{"compound": "Au2 Hg1 Si1 Te4", "space_group": "I-4, no. 82", "method": "r2SCAN+rVV10", "incompressibility [GPa]": 24}
{"compound": "Gd1 N5 Ti3 Y1", "space_group": "R3m, no. 160", "method": "r2SCAN", "incompressibility [GPa]": 230}
{"compound": "MgAl2TiN4", "space_group": "P-3m1", "method": "r2SCAN", "incompressibility [GPa]": 206}
{"compound": "Eu2 In1 Li4 Sb1", "space_group": "R-3m, no. 166", "method": "r2SCAN", "incompressibility [GPa]": 33}
{"compound": "Ca1 Sb1 Sr1", "space_group": "I4/mmm, no. 139", "system": "spin-restricted", "method": "r2SCAN", "incompressibility [GPa]": 35}
{"compound": "F3 H2 Na1", "space_group": "P2_1/m, no. 11", "method": "PBE", "incompressibility [GPa]": 19}
{"compound": "Cu3 O4 Rb1", "space_group": "P4/mmm, no. 123", "method": "r2SCAN+rVV10", "incompressibility [GPa]": 60}
{"compound": "LuHfAs2", "space_group": "P-4m2", "method": "r2SCAN", "incompressibility [GPa]": 71}
{"compound": "LiNbO3-type PbNiO3", "method": "PBE", "incompressibility [GPa]": 117}
{"compound": "F3 Na1 Sn1", "space_group": "R-3, no. 148", "method": "r2SCAN", "incompressibility [GPa]": 9}
{"compound": "Ga4 Zr1", "space_group": "I4/mmm, no. 139", "method": "PBE", "incompressibility [GPa]": 85}
{"compound": "antiperovskite Ni3ZnC", "method": "r2SCAN", "incompressibility [GPa]": 214}
{"compound": "Pb2CrO5", "space_group": "C2/m", "method": "r2SCAN", "incompressibility [GPa]": 41}
{"compound": "ZrVSi", "space_group": "I4/mmm", "method": "PBE", "incompressibility [GPa]": 155}
{"compound": "Cs2CuCo(CN)6", "space_group": "Fm-3m", "method": "r2SCAN+rVV10", "incompressibility [GPa]": 50}
{"compound": "Pd1 Ru3", "space_group": "P6_3/mmc, no. 194", "method": "r2SCAN", "incompressibility [GPa]": 284}
{"compound": "Au2 Mn2 Pd1", "space_group": "I4/mmm, no. 139", "method": "r2SCAN", "incompressibility [GPa]": 131}
{"compound": "LiTaCo2H6", "space_group": "Pmmm", "system": "no spin", "method": "r2SCAN", "incompressibility [GPa]": 147}
{"compound": "B1 Li3 Se3", "space_group": "P6_3/m, no. 176", "method": "PBE", "incompressibility [GPa]": 16}
{"compound": "EuAgIn", "space_group": "Imm2", "method": "r2SCAN", "incompressibility [GPa]": 49}
{"compound": "B6 Gd1 Ti1 V1", "space_group": "Pmma, no. 51", "method": "PBE", "incompressibility [GPa]": 219}
{"compound": "Pd2 Ta1", "space_group": "Immm, no. 71", "method": "PBE", "incompressibility [GPa]": 207}
{"compound": "Os3 Si1 V4", "space_group": "Im-3m, no. 229", "method": "r2SCAN", "incompressibility [GPa]": 240}
{"compound": "Cd1 O3 Zr1", "space_group": "Pnma, no. 62", "method": "r2SCAN", "incompressibility [GPa]": 182}
{"compound": "gamma-CuBr", "experiment": "bulk modulus = 36.6 GPa (powder, high-pressure neutron diffraction)", "method": "r2SCAN+rVV10", "incompressibility [GPa]": 53}
{"compound": "Hf3Ir3PbBi2", "space_group": "Imm2", "method": "r2SCAN", "incompressibility [GPa]": 148}
{"compound": "Al2 C3 Cr4 V1", "space_group": "R-3m, no. 166", "method": "r2SCAN", "incompressibility [GPa]": 151}
{"compound": "Fe1 Sc2 Si2", "space_group": "C2/m, no. 12", "system": "spin-restricted", "method": "r2SCAN", "incompressibility [GPa]": 127}
{"compound": "Br6 Ge1 K2", "space_group": "Fm-3m, no. 225", "method": "r2SCAN+rVV10", "incompressibility [GPa]": 19}
{"compound": "F6 In1 Y1", "space_group": "R-3, no. 148", "method": "r2SCAN", "incompressibility [GPa]": 6}
{"compound": "B2 Ir5 La2", "space_group": "R-3m, no. 166", "method": "r2SCAN", "incompressibility [GPa]": 208}
{"compound": "ordered Ta0.5Nb0.5Ni2Ir", "space_group": "Amm2, no. 38", "method": "r2SCAN", "incompressibility [GPa]": 270}